Within DFT-PBE, Al$_3$InN$_4$ in No. 38 (Ima2-ordered) is found to have a ΔH$_f$ of -0.9 eV/atom.
GeBiGaSe4 in I-4m2 was studied in DFT-r2SCAN (remark: doubtful: it includes the strain energy of another functional's geometry), where its ΔH$_f$ equals -0.2 eV/atom.
RuCo$_3$NiSi$_{10}$ in No. 44 was studied in SevenNet-l3i5 (machine-learned potential) (remark: doubtful: it relaxed to a cell whose proportions differ from the given one's by over 8%), where its ΔH$_f$ equals -0.5 eV/atom.
Within DFT-PBE, Ni$_9$HgTl$_2$ in No. 107 is found to have a ΔH$_f$ of 0.2 eV/atom.
K$_5$PS$_4$Cl$_2$ in No. 38 was studied in DFT-PBEsol, where its ΔH$_f$ equals -1.3 eV/atom.
Within rev-vdW-DF2, Cd$_2$Zn$_3$S$_4$Se in No. 160 is found to have a ΔH$_f$ of -0.8 eV/atom.
TiRuO$_4$ in No. 14 was studied in DFT (LDA) (remark: doubtful: it includes the strain energy of another functional's geometry), where its ΔH$_f$ equals -2.4 eV/atom.
Within MACE-MPA-0 (machine-learned potential), Co$_2$IrSi$_6$ in No. 71 is found to have a ΔH$_f$ of -0.5 eV/atom.
Within RPBE+D3, InGa3S4 in P3m1 (remark: doubtful: it includes the strain energy of another functional's geometry) is found to have a ΔH$_f$ of -0.7 eV/atom.
TiSiO$_4$ in No. 216 was studied in DFT-PBE, where its ΔH$_f$ equals -2.9 eV/atom.
GeBiSbS$_4$ in No. 160 was studied in rVV10, where its ΔH$_f$ equals -0.4 eV/atom.
LiGaSTe in No. 160 was studied in PET-MAD-S 1.6+D3(BJ) (machine-learned potential), where its ΔH$_f$ equals -1.0 eV/atom.
LaPbP in No. 187 was studied in MACE-MPA-0 (machine-learned potential), where its ΔH$_f$ equals -0.5 eV/atom.
HfGeO$_4$ in No. 115 was studied in DFT (LDA), where its ΔH$_f$ equals -2.7 eV/atom.
Within DFT (LDA), Al$_7$P$_4$As$_3$ in No. 160 (ordering with R3m symmetry, 14% of pairs unlike) (remark: doubtful: it includes the strain energy of another functional's geometry) is found to have a ΔH$_f$ of -0.5 eV/atom.
Within SCAN, MoTe2 in Pnnm (remark: doubtful: it includes the strain energy of another functional's geometry) is found to have a ΔH$_f$ of -0.1 eV/atom. Experiment gives MoTe2 (P21/m) a formation enthalpy of -84 kJ/mol, or -0.2902 eV/atom (powder, 298.15 K, quoted from O'Hare and Hope).
Zn$_3$PAs in No. 187 was studied in PBE+D3, where its ΔH$_f$ equals -0.1 eV/atom.
SiSn in No. 119 was studied in DFT-PBEsol, where its ΔH$_f$ equals 0.3 eV/atom.
Within MACE-MPA-0 (machine-learned potential), alpha-SnSe in No. 62 (remark: doubtful: it includes the strain energy of another functional's geometry) is found to have a ΔH$_f$ of -0.4 eV/atom. When it is measured, the formation enthalpy is -86.4 kJ/mol.
Sn7Ge3Si2 in P3m1 was studied in MACE-MPA-0 (machine-learned potential), where its ΔH$_f$ equals 0.1 eV/atom.
Within SevenNet-l3i5 (machine-learned potential), La$_2$YLuO$_6$ in No. 156 is found to have a ΔH$_f$ of -3.4 eV/atom.
Within DFT-PBE, B$_4$N$_3$P in No. 8 is found to have a ΔH$_f$ of -0.6 eV/atom.
Within DFT-PBE, TiWSi$_4$ in No. 38 (remark: doubtful: it includes the strain energy of another functional's geometry) is found to have a ΔH$_f$ of -0.2 eV/atom.
CoPtCuNi in No. 99 was studied in PET-OMat-S (machine-learned potential), where its ΔH$_f$ equals 0.0 eV/atom.